DFT results

Compound, Space group, Case, measured, Method, Result
ottemannite (ditin trisulfide), "Pnma, orthorhombic", +1% strain applied along the [010] axis, -, PET-MAD-S 1.6 (machine-learned potential), minimum optical phonon frequency ω_min at the Γ point (imaginary modes negative) 29.52 cm^-1
WNi2, "P6/mmm, hexagonal", -, -, EAM (force field), bulk modulus B0 174 GPa
CaTiO3, Imma, -, CaTiO3 (Pnma): volume = 11.17 Å³/atom (diffraction), r2SCAN+D3(BJ), volume per atom 11 Å³/atom
C15 MgZn2, "Fd-3m, cubic", -, MgZn2 (P63/mmc): volume = 16.23 Å³/atom (diffraction), GGA-PBEsol, volume per atom 16 Å³/atom
PtAu2Cu, "Cmmm, orthorhombic", -, -, PET-OMat-S (machine-learned potential), Hill-averaged shear modulus GH 35.90 GPa; VRH Young's modulus 100.3 GPa; Poisson's ratio (Voigt–Reuss–Hill average) 0.397; polycrystalline longitudinal sound velocity 3.514 km/s; polycrystalline transverse sound velocity 1.455 km/s; θD^el 194.6 K
BaTa2S6, P-31m, -, -, HSE12s, θD^el 188.9 K
W2PbP, "Cmm2, orthorhombic", -, -, optB88-vdW, theoretical band gap 0.0 eV
Al8NP7, "P-4m2, tetragonal", -, -, TPSSh, theoretical smallest direct gap 1.593 eV
HfVSe4, "P2/m, monoclinic", -, -, GGA-PBEsol, theoretical band gap 0.0 eV
BaPdAsO6, "P312, trigonal", -, -, SevenNet-0 (machine-learned potential), E_form -1.3 eV per atom
HfPtCuSi2, "I-4m2, tetragonal", -, -, AM05, E_form -0.7 eV per atom
Mg3SrO4, "Cmmm, orthorhombic", -, -, HSE, theoretical band gap 4.9 eV